ZrMoS4 (P-6m2)
functional: rev-vdW-DF2
energy of formation: -1.2 eV per atom

ordered SnS0.25Se1.75, nanosheet
functional: r2SCAN meta-GGA
remark: doubtful
ionization potential: 6.4 eV

TaWMo2P4 (Pmm2)
functional: DFT (PBE)
remark: without LO-TO splitting
top optical phonon: 430 cm⁻¹

Ag2BiCo (Fm-3m), cell parameters taken from Ag2CoSn
functional: DFT-LDA
largest spin moment on one atom: 0.532 μB

S2SnZn (P-6m2)
functional: rev-vdW-DF2
density: 3.690 g/cm³
mean distance to the nearest neighbour: 2.428 Å
lattice constant a: 3.840 Å
lattice constant c: 17.49 Å
mean distance from the Sn site to its 3 nearest neighbours: 2.637 Å

Co5NbTa2Ti2 (P4/mmm), +1.5% biaxial strain parallel to (110)
functional: DFT (PBEsol)
lattice constant a: 2.807 Å
lattice constant c: 16.92 Å
density: 10.53 g/cm³
mean distance to the nearest neighbour: 2.544 Å
shortest distance from Co to its first shell of neighbours: 2.459 Å
strain normal to the (110) plane: -2.252 %

AgCo (P6_3/mmc), without spin polarization
functional: DFT (PBE)
computed band gap: 0.0 eV

half-Heusler MnPdSb
functional: r2SCAN meta-GGA
volume: 20 Å³ per atom
measured: volume = 20.16 Å³/atom (diffraction)